Within r²SCAN+rVV10, monoclinic AuI2Cl (Cm) is found to have a volume of 32.5 Å³ per atom.
Within LDA, orthorhombic Ac2HAsO2 (Imm2) is found to have a volume of 18.7 Å³ per atom.
orthorhombic Rb2Co3Se4 (Ibam) was studied in r²SCAN+rVV10, where its volume equals 25.1 Å³ per atom.
Within r2SCAN, tetragonal CsTi2F7 (P4/mmm) is found to have a volume of 16.9 Å³ per atom.
CaFeO3 (Im-3) was studied in PBEsol, where its volume equals 10.2 Å³ per atom.
rhombohedral Sc2P (R-3m) was studied in r2SCAN, where its volume equals 21.9 Å³ per atom.
Within r2SCAN, KCuVS3 (Cmcm) is found to have a volume of 19.8 Å³ per atom.
tetragonal CsLiCdS2 (I-4m2) was studied in HSE06, where its volume equals 26.1 Å³ per atom.
trigonal RbW3O8 (P-3m1) was studied in r2SCAN, where its volume equals 18.1 Å³ per atom.
tetragonal Sc2MgNi2 (P4/mbm) (without spin polarization) was studied in r2SCAN, where its volume equals 17.1 Å³ per atom.
Within r2SCAN, monoclinic KNO2 (Cm) is found to have a volume of 18.1 Å³ per atom. Experiment gives KNO2 (Cm) a volume of 18.41 Å³/atom (diffraction).
Within PBE, CuScS2 (P3m1) is found to have a volume of 18.4 Å³ per atom. When it is measured, the volume is 18.40 Å³/atom (diffraction).